First-principles data

With rVV10, we obtain for rhombohedral Sr3In2O4Te2 (space group R-3m, #166) a V/N of 20.9 Å³ per atom.
With SG4, we obtain for CdZnTiSe4 (space group I-4) a V/N of 25.4 Å³ per atom.
With r²SCAN, we obtain for orthorhombic In2O3 (space group Cmc2_1, #36) a V/N of 19.4 Å³ per atom. Experimentally, In2O3 (R-3c) has a volume of 12.61 Å³/atom (diffraction).
Calculations on monoclinic Sn3Pb3S2Te4 (space group Pm, #6) (+0.5% [100] uniaxial strain) with r²SCAN yield a V/N of 31.6 Å³ per atom.
With PET-OMAD-S (machine-learned potential), we obtain for monoclinic W2Mo2NbCrC6 (space group Cm, #8) (ε_biax = -1.2% in the (001) plane) a V/N of 10.0 Å³ per atom.
Calculations on monoclinic Ba2UP2O10 (space group C2/m, #12) (ε_biax = +1.5% in the (100) plane) with PET-MAD-S 1.6 (machine-learned potential) yield a V/N of 15.9 Å³ per atom. In the lab, unstrained Ba2UP2O10 (C2/m) shows a volume of 15.35 Å³/atom (293 K, diffraction).
With PBEsol, we obtain for rhombohedral Ni2VTaO6 (space group R3, #146) a V/N of 10.0 Å³ per atom.
With PBEsol, we obtain for tetragonal Pb2ZnSnTe4 (space group P4/mmm, #123) (at 1.5 GPa) a V/N of 29.6 Å³ per atom.
Calculations on monoclinic NaLa2TlS4 (space group P2/m, #10) with PET-OMat-S (machine-learned potential) yield a V/N of 28.1 Å³ per atom.
Calculations on trigonal HfV3Cd2C2 (space group P3m1, #156) with r²SCAN yield a V/N of 14.3 Å³ per atom.
Calculations on rhombohedral Ga3Al5P7As (space group R3m, #160) with HSE06 yield a V/N of 20.7 Å³ per atom.
Calculations on monoclinic C5H13Cl3N2Zn (space group P2_1, #4) with HSE06+D3 yield a V/N of 10.8 Å³ per atom. As measured, C5H13Cl3N2Zn (P21) has a volume of 11.21 Å³/atom (293 K, diffraction).
With optB88-vdW, we obtain for tetragonal PbTa2O6 (space group P4/mmm, #123) a V/N of 14.1 Å³ per atom.
With r²SCAN, we obtain for cubic Mn4N (space group Pm-3m, #221) (-1.6% [111] uniaxial strain) (remark: doubtful) a V/N of 12.5 Å³ per atom. In the lab, unstrained Mn4N (Pm-3m) shows a volume of 11.57 Å³/atom (diffraction).
Calculations on hexagonal Y3Au2Ag3 (space group P-62m, #189) with PBEsol yield a V/N of 21.9 Å³ per atom.
With r²SCAN, we obtain for NdRh6Ge4 (space group P-6m2) (at 4 GPa) a V/N of 15.3 Å³ per atom.
Calculations on Sc3CuO (space group Cmcm) (at 4.5 GPa) with PBEsol yield a V/N of 15.0 Å³ per atom.
Calculations on monoclinic Ag2Cu2AlInGa2Se4Te4 (space group C2, #5) (ε_biax = -1% in the (100) plane) with CHGNet 0.3.0 (machine-learned potential) yield a V/N of 27.3 Å³ per atom.
With PBEsol, we obtain for rhombohedral ScZrP2 (space group R-3m, #166) (+1.2% [0001] uniaxial strain) a V/N of 18.0 Å³ per atom.
With PBEsol, we obtain for B8 BeTe (at 10 GPa) a V/N of 16.8 Å³ per atom.
Calculations on monoclinic Sr4CrFeO6 (space group C2/m, #12) (-1.6% [001] uniaxial strain) with vdW-DF2 (remark: doubtful) yield a V/N of 15.5 Å³ per atom.
With PET-MAD-S 1.6 (machine-learned potential), we obtain for monoclinic Hf2Pd3Au4 (space group C2/m, #12) (+0.8% [010] uniaxial strain) a V/N of 16.9 Å³ per atom.
With MACE-MPA-0+D3(BJ) (machine-learned potential), we obtain for orthorhombic NaTaO3 (space group Pnma) a V/N of 11.9 Å³ per atom. In the lab, it shows a volume of 11.74 Å³/atom (diffraction).
Calculations on tetragonal BaMg2Ag4 (space group I4/mmm, #139) with PBEsol yield a V/N of 21.5 Å³ per atom.